Calculated properties

HSE06@PBE gives WMoO6 (space group Pmn21) a calculated smallest direct gap of 3.900 eV. r2SCAN+rVV10 gives a two-dimensional crystal of rhombohedral Bi₂Se₃ (3-layer stack) an electron affinity of 5.09 eV. PET-OMat-S (machine-learned potential) gives MnCdV₂O₇ (space group C2) (remark: not the ground state) a transverse speed of sound in a polycrystal of 2.505 km/s and an elastic Debye temperature of 347.0 K. vdW-DF-cx gives the (001) surface of Ni3Sn2Sb2 (space group C2/m) (5.1 Å film) a work function of 4.20 eV. MACE-MPA-0 (machine-learned potential) gives HfSnO₄(100) (space group Cmmm) (10.2 Å thick film) a surface energy of 0.95 J/m2. DFT-r2SCAN gives the (001) face of tetragonal chalcocite (Cu₂S) (13.0 Å thick film) a surface energy of 0.54 J/m2. DFT-r2SCAN predicts that wurtzite MgO(101̄0) (8.6 Å thick film) has an electron affinity of 2.18 eV. Measurements on MgO (Fm-3m) find an electron affinity of 1 eV. DFT-PBEsol predicts that MgZn₄O₅ (space group Imm2) (remark: doubtful) has a hole mass (harmonic mean over directions) of 0.581 m_e. DFT (LDA) predicts that neutral antisite Sn on the Ge sublattice (SnGe) (6-fold site) in SnGe₂N₄ (space group Imma) (28-atom simulation cell) has a calculated widest gap near the Fermi level of 0.712 eV and a calculated gap between filled and empty levels of 0.712 eV. PET-OMat-S (machine-learned potential) predicts that a Ga dopant on a Ge site (GaGe) in thortveitite-type In₂Ge₂O₇ (1 out of 6) has a substitution energy of 1.36 eV. GLLB-SC gives 3R-WS₂ (space group R3m) a hole mass (harmonic mean over directions) of 0.633 m_e. As measured, WS2 (single layer, P63/mmc) has a hole mass of 0.39 m_e (monolayer, film, 300 K, parabolic fit of ARPES bands). DFT (LDA) predicts that geikielite (MgTiO₃) (space group R3̄) has a volume of 10.0 Å³/atom. When MgTiO3 (R-3) is measured, the volume is 10.25 Å³/atom (diffraction). DFT-r2SCAN gives NbGe₂(001) (space group I4/mmm) (8.5 Å thick film) (remark: doubtful: it includes the strain energy of another functional's geometry) a surface energy of 1.24 J/m2. DFT-PBEsol gives the (110) surface of MoAs (space group I41md) (7.1 Å film) a surface energy of 1.82 J/m2. r2SCAN+rVV10 gives LiBiO₃ (space group R3̄) an electron effective mass of 0.38 m_e. HSE06@PBE gives GaAlN₂(112̄0) (space group P3m1) (4.8 Å thick film) a calculated band gap of 2.72 eV. DFT-PBEsol predicts that a neutral Cd vacancy (next to 1 S and 3 Se) in Cd2SSe (space group P3m1) (32-atom cell) has a largest spin moment on one atom of 0.019 μB. r2SCAN+rVV10 gives cubic antiperovskite Ca₃NP a calculated band gap of 1.08 eV. rSCAN gives Hf(110) (space group Fm3̄m) (14.0 Å thick film) a calculated band gap of 0.00 eV. Experiment gives bulk Hf (hcp, P63/mmc) a band gap of 0 eV (a metal, no gap). DFT (LDA) predicts that Ti2CN (space group P4/mmm) has a density of states within about 0.4 eV of the Fermi level of 0.309 states/eV per atom. DFT-PBEsol predicts that Ge₄Si(100) (space group C2/m) (H-terminated 17.2 Å slab) has an ionization potential of 4.42 eV. rev-vdW-DF2 predicts that a sheet of InGaS2 (space group R3m) (4 layers) (remark: doubtful) has an ionization potential of 5.39 eV. PBE+D3 gives MgCdHg₃S₅(100) (space group Imm2) (8.3 Å thick film) an electron affinity of 4.60 eV. DFT-PBEsol gives AlGa₅P₃As₃ (space group Cm) a volume of 21.4 Å³/atom.